DFT results

312 MAX phase Ti$_3$GeC$_2$ by revTPSS → elastic stiffness coefficient c$_{33}$ 349 GPa, elastic stiffness coefficient c$_{44}$ 148 GPa, elastic stiffness coefficient c$_{66}$ 140 GPa
CuCa$_2$O$_3$ (Immm, no. 71) by PBE+D3 → elastic stiffness coefficient c$_{33}$ 269 GPa, elastic stiffness coefficient c$_{44}$ 104 GPa, elastic stiffness coefficient c$_{66}$ 39.9 GPa
YLF (YLiF$_4$) by PBE+D3 → elastic stiffness coefficient c$_{33}$ 158 GPa, elastic stiffness coefficient c$_{44}$ 37.9 GPa, elastic stiffness coefficient c$_{66}$ 23.7 GPa [experimental value: C33 156 GPa (ultrasonic), C44 40.9 GPa (single crystal), C66 17.7 GPa (single crystal)]
rock-salt RbF (Fm-3m) by B3LYP → elastic stiffness coefficient c$_{33}$ 51.4 GPa, elastic stiffness coefficient c$_{44}$ 11.2 GPa, elastic stiffness coefficient c$_{66}$ 11.2 GPa [experimental value: C44 9.5 GPa (rock-salt)]